DFT results

r²SCAN+SOC run on ZnHg3SeTe3 (space group Pm) finished: volume = 32 Å³/atom
r²SCAN+D3(BJ)-ATM run on Ag2Na2Cl3Br (space group P4/mmm) finished: static permittivity = 9
DFT-PBEsol run on PbV3 (space group Cmcm), at the lattice parameters of Ti3Pb finished: mean distance from the V site to its 12 nearest neighbours = 2.918 Å
DFT-r2SCAN run on Cd3Zn3S2Te4 (space group Cm), +1.5% biaxial strain in the (001) plane finished: calculated band gap = 0.6 eV
DFT (LDA) run on MgCuP (space group P63mc) finished: hole mass (harmonic mean over directions) = 0.231 m_e, shear modulus (Hill average) = 45.70 GPa, Young's modulus (Hill average) = 119.4 GPa, elastic constant C11 = 183.8 GPa, elastic constant C12 = 112.4 GPa
MGGAC run on GaMn2Ti (space group Fm-3m), +1.2% equibiaxial strain in (001) (remark: doubtful) finished: net moment = 1.3 μB/atom
DFT-PBEsol run on Zr2Ti3VO2 (space group Imm2), -1.2% uniaxial strain along [010] finished: volume = 14 Å³/atom
DFT-r2SCAN run on Tl2S (space group P-3m1) finished: volume = 32 Å³/atom; vs experiment: volume = 28.71 Å³/atom (diffraction)